BiCu15MgZn8Ge7S32 (P-4) | r²SCAN | energy of formation: -0.6 eV/atom
Ca2PbO4 (Pbam) | HSE | calculated band gap: 2.8 eV; vs experimental value: optical gap = 2.94 eV (from a Tauc plot, at an unstated temperature, by diffuse reflectance, on a powder)
FeNi24Ga7 (Pm-3m) | r²SCAN | largest atomic moment: 3.22 μB | magnetisation: 0.40 T | size of the spin polarisation at Fermi level: 53 %
AlNbCl8 (P4_1) | r2SCAN+rVV10 | energy of formation: -1.7 eV/atom
NbCoSi (Pnma) | GGA-PBEsol | density: 7.64 g/cm³ | energy above competing phases: -101 meV/atom | states at Fermi level: 0.28 per eV per atom
GaAl2N3 (Cmc2_1) | HSE | calculated least direct gap: 4.82 eV; vs experimental value: GaAl2N3 (alloy, P63mc): band gap = 4.87 eV (film, optical transmittance and reflectance)
Ca5Sb3 (P6_3/mcm), face: (0 0 1) | a learned potential, on slabs that it relaxed and DFT didn't | mean surface energy of the equilibrium shape, from slabs that a learned potential relaxed and DFT didn't: 0.72 J/m² | share of the equilibrium shape on its main form of face, from slabs that a learned potential relaxed and DFT didn't: 40 % | flatness of the equilibrium shape, from slabs that a learned potential relaxed and DFT didn't: 1.42 | elongation of the equilibrium shape, from slabs that a learned potential relaxed and DFT didn't: 1 | sphericity of the equilibrium shape, from slabs that a learned potential relaxed and DFT didn't: 0.94 | share of the equilibrium shape on {001}, from slabs that a learned potential relaxed and DFT didn't: 5 %
Ni2GeRe2TeO14 (P-31c) | r2SCAN+U+rVV10 | shear modulus: 41 GPa | Young's modulus: 102 GPa
PtTa16Mo7O48 (Cm) | r2SCAN+U | energy of formation: -2.7 eV/atom
Ba6Mo5O20(AsO4) (P-1) | r2SCAN+U | shear modulus: 25 GPa | Young's modulus: 66 GPa
BaScSn (P4/nmm) | r2SCAN+rVV10 | net moment: 0.0 μB/atom
CrSn6Ge6Te13 (R3) | r²SCAN | net moment: 0.2 μB/atom
Ba8ScHf3Ta4O24 (P3m1) | r²SCAN | bulk modulus: 150 GPa
Y2Zn6Th2O6S7(001) (P-4m2) | r²SCAN | surface energy: 0.7 J/m2
Hg2Cd3SeS4 (I-4m2) | r2SCAN+rVV10 | net moment: 0.0 μB/atom
Sc2Si2O7(102) (P4_32_12) | r²SCAN (remark: perhaps lowered by a distortion) | surface energy: 1.4 J/m2
Al4Mo5ReN12 (Amm2) | GGA-PBEsol | volume: 10 Å³/atom
MgF2 (Fd-3m) | r2SCAN+rVV10 | bulk modulus: 40 GPa; vs experimental value: MgF2 (rutile, P42/mnm): bulk modulus = 100.13 GPa (single crystal, 293 K, isothermal, Hill average from single-crystal constants, ultrasonic pulse)
AgPt2Se3 (P-3m1) | r2SCAN+rVV10 | volume: 20 Å³/atom
Ba2LuZrHO5 (I4mm) | r²SCAN | density: 6.66 g/cm³ | energy above competing phases: 19 meV/atom | cohesive energy: 6.19 eV/atom
Ag8PbMg25In6Te40 (P-4) | HSE | calculated band gap: 0.4 eV
BiV4O8(AsO4)3(001) (P-4) | r2SCAN+rVV10 (remark: the crystal distorts in a learned potential) | semilocal ionisation energy: 8.88 eV | semilocal electron affinity: 7.43 eV
NiSO4(011) (Cmcm), slab: large | the study of adsorption in HSE06 (starting from r2SCAN's structures) | adsorption energy of CO by HSE06: -0.61 eV
Sr2FeTiO6 (P4/mmm) | r2SCAN+U (remark: the magnetic order is undecided) | net moment: 0.4 μB/atom
Cs8Ta8Si8TeS39 (P1) | HSEsol | net moment: 0.0 μB/atom
Li2Nb3O6H (P-6m2) | r²SCAN | volume: 9 Å³/atom
SrLaHfTaO7 (Imma) | HSE | calculated band gap: 5.2 eV
Nb6RhIn (Pm-3) | r²SCAN | net moment: 0.0 μB/atom
MnIrBi4 (P2_12_12) | r2SCAN+rVV10 | net moment: 0.6 μB/atom
Ba2MnO3 (C2/c), (11-1) surface | r2SCAN+U | surface energy: 0.8 J/m2
Li3TaO4 (C2/m) | r²SCAN | bulk modulus: 97 GPa
Ge3TeSe2 (P3m1) | r2SCAN+D4 | barrier to sliding: 15.25 meV/Å²